With PBEsol, we obtain for TiNbAlC (space group P-6m2) a bulk elastic modulus of 169 GPa. In experiments on TiNbAlC (alloy, P63/mmc), the bulk modulus is 183 GPa (synchrotron XRD in diamond anvil cell). With rigid-ion Morse (force field), we obtain for MgAl$_{2}$O$_{4}$ spinel (space group Fd-3m) (-1% uniaxial strain along [001]) an energy relative to the unstrained structure of 0.347 meV/atom and a longitudinal stress in uniaxial tension (+) or compression (−) of -1.171 GPa.